First-principles data

Measurements on FeSi2 (Cmce) find a volume of 12.54 Å³/atom (diffraction). With HISS, we obtain for FeSi2 (Cmce) a volume of 11.8 Å³/atom. With MACE-MPA-0 (machine-learned potential), we obtain for orthorhombic W3VSi8 (Cmmm, no. 65) a formation energy of -0.38 eV/atom.